{"compound": "AgAlTe2", "space_group": "I-42d", "method": "DD-RSH-CAM with spin-orbit coupling", "calculated band gap [eV]": 2.28, "expt.": "band gap = 2.35 eV"}
{"compound": "Zr35Ti36RhAl36", "space_group": "R-3m", "method": "DFT (r2SCAN)", "volume [Å³/atom]": 18.4}
{"compound": "ZnAlAsSe", "space_group": "R3m", "method": "hybrid DFT (HSE06)", "calculated band gap [eV]": 2.48}
{"compound": "Sc2(CN2)3", "space_group": "R-3c", "method": "DFT (r2SCAN)", "elongation of the equilibrium shape": 1.83, "flatness of the equilibrium shape": 1, "share of the equilibrium shape on its main form of face [%]": 93, "mean surface energy of the equilibrium shape [J/m²]": 0.58, "formation energy of a 5 nm particle [eV per atom]": -0.791, "sphericity of the equilibrium shape": 0.79}
{"compound": "Mn6Si2B", "space_group": "P-62m", "method": "DFT (r2SCAN)", "net magnetic moment [μB/atom]": 1.97}
{"compound": "PbZrF6", "space_group": "C2/m", "method": "DFT (r2SCAN)", "calculated least direct gap [eV]": 5.61}
{"compound": "KCuO(110)", "space_group": "I4/mmm", "system": "sites: 1", "method": "RPA, on RPBE's structures", "remark": "relaxed again to a volume 9% larger than its try's", "adsorption energy of CO in the RPA [eV]": 0.05}
{"compound": "IrPt", "space_group": "R-3m", "system": "(0001) surface", "method": "DFT (r2SCAN)", "adsorption energy of H by r2SCAN [eV]": -0.39, "adsorption energy of OOH by r2SCAN [eV]": 3.936, "adsorption energy of H less that of OOH by r2SCAN [eV]": -4.33}
{"compound": "spinel CuIn5S8", "system": "neutral S-site vacancy (V_S), S-rich", "method": "r2SCAN+rVV10", "formation energy [eV]": 2.19}
{"compound": "EuPd3B(111)", "space_group": "Pm-3m", "method": "r2SCAN+rVV10", "surface energy [J/m2]": 1.20}
{"compound": "SrIn2Te2Se2", "space_group": "Cccm", "method": "DFT (r2SCAN)", "electronic permittivity by r2SCAN": 6.95}
{"compound": "ScInS3", "space_group": "Cmc21", "method": "HSE06+D3", "formation energy [eV/atom]": -1.42}
{"compound": "AgCuZnSnTe4(213)", "space_group": "I-4", "method": "r2SCAN+rVV10", "remark": "may be polar", "surface energy [J/m2]": 0.50}
{"compound": "SnGe2O6", "space_group": "Ibam", "method": "derived from HSE06, and from the study of self-trapping (r2SCAN, with the carrier's self-interaction removed), with any spin-orbit correction", "calculated band gap, with any spin-orbit shift, less the depth of the self-trapped hole's level [eV]": 2.37}
{"compound": "La2Ni2O5", "space_group": "C2/c", "method": "r2SCAN+U", "density [g/cm³]": 6.89, "energy above competing phases [meV/atom]": 92}
{"compound": "FeCo2", "space_group": "P-3m1", "method": "DFT (r2SCAN)", "bulk modulus [GPa]": 201}
{"compound": "Er3CuGa3(20-1)", "space_group": "C2/m", "method": "DFT (r2SCAN)", "adsorption energy of whole CH4 in r2SCAN [eV]": -0.20}
{"compound": "inverse spinel Mg2TiO4", "space_group": "Imma", "method": "hybrid DFT (HSE06)", "calculated band gap [eV]": 4.36}
{"compound": "Cu2HgGeSe2S2", "space_group": "C2", "method": "the study of doping limits (r2SCAN, against HSE06's band edges)", "n-type doping limit below the conduction-band bottom [eV]": 0.10, "p-type doping limit above the valence-band top [eV]": 0.03}
{"compound": "WAlSi(0001)", "space_group": "P3_212", "method": "DFT (r2SCAN)", "work function [eV]": 4.36}
{"compound": "Lu2Ni21B6(100)", "space_group": "Fm-3m", "system": "no spin", "method": "RPBE", "surface energy [J/m2]": 1.89}
{"compound": "SrCd7Zn8Te12Se4", "space_group": "P1", "method": "HSEsol", "formation energy [eV/atom]": -0.66}
{"compound": "α-MoSi2", "space_group": "I4/mmm", "method": "r2SCAN+rVV10", "bulk modulus [GPa]": 223, "expt.": "bulk modulus = 210 GPa"}
{"compound": "Sc7Ga2Te2", "space_group": "Imm2", "method": "DFT-PBEsol", "net magnetic moment [μB/atom]": 0.00}
{"compound": "Ca3Al2As4", "space_group": "C2/c", "method": "DFT (r2SCAN)", "static permittivity that screens a point charge": 17.3}
{"compound": "Zr2Te", "space_group": "P6_3/mmc", "method": "DFT (r2SCAN)", "volume [Å³/atom]": 24.6}
{"compound": "ordered GaAs0.25P0.75", "space_group": "Amm2", "method": "r2SCAN+rVV10", "formation energy [eV/atom]": -0.49}
{"compound": "Li3GdI3Br3", "space_group": "Cm", "method": "r2SCAN+rVV10", "density [g/cm³]": 4.48, "energy above competing phases [meV/atom]": 29, "cohesive energy [eV/atom]": 3.45}
{"compound": "CaGaP", "space_group": "Pnma", "method": "r2SCANh", "density [g/cm³]": 3.59, "energy above competing phases [meV/atom]": 16}
{"compound": "TaMnPt6", "space_group": "P4/mmm", "method": "DFT (r2SCAN)", "net magnetic moment [μB/atom]": 0.62}
{"compound": "HoCoGa3Ge", "space_group": "I4mm", "method": "DFT-PBEsol", "shear modulus [GPa]": 56, "Young's modulus [GPa]": 141}
{"compound": "Ni2InO4", "space_group": "Fd-3m", "method": "DFT (r2SCAN)", "calculated band gap [eV]": 0.00}